Computed values

Q: What does hybrid DFT (HSE06) give for Ga2AsP [No. 115]?
A: The calculated band gap is 1.9 eV.
When GaP0.5As0.5 (alloy, F-43m) is measured, the band gap is 2.05 eV.

Q: What does DFT (r2SCAN) give for ScCrB2O6 [No. 148]?
A: The density is 3.82 g/cm³, the energy above competing phases is 3 meV/atom and the cohesive energy is 6.59 eV/atom.

Task: estimate the hybrid DFT (HSE06) result for VZn2N3 [No. 36] (no spin).
Answer: calculated band gap 2.5 eV
Experimentally, VZn2N3 (alloy, P63mc) has a band gap of 2.15 eV (film, optical transmittance edge).

Q: What does G0W0 from r²SCAN (with r²SCAN's spin-orbit coupling added) give for Zn2GeSe4 [No. 121]?
A: The calculated least direct gap by G0W0 with spin-orbit coupling is 2.75 eV and the calculated excess of the least direct gap over the band gap by G0W0 with spin-orbit coupling is 0.00 eV.

Task: estimate the G0W0 from r²SCAN result for Hf2O [No. 162] (start: r²SCAN).
Answer: lifetime of electrons at 2 eV by G0W0 8.4 fs, inelastic mean free path of electrons at 2 eV by G0W0 3.3 nm, lifetime of holes at 2 eV by G0W0 3.4 fs, inelastic mean free path of holes at 2 eV by G0W0 1.0 nm and inelastic mean free path of electrons at 5 eV by G0W0 0.5 nm

Q: What does DFT (r2SCAN) give for NbZrSi [No. 139]?
A: The net magnetic moment is 0.0 μB/atom.

Task: estimate the DFT (r2SCAN) result for Pt4Si [P4/nmm].
Answer: shear modulus 72 GPa and Young's modulus 198 GPa

Q: What does DFT (r2SCAN) give for the (11-20) face of gamma-molybdenum monocarbide?
A: The surface energy is 3.6 J/m2.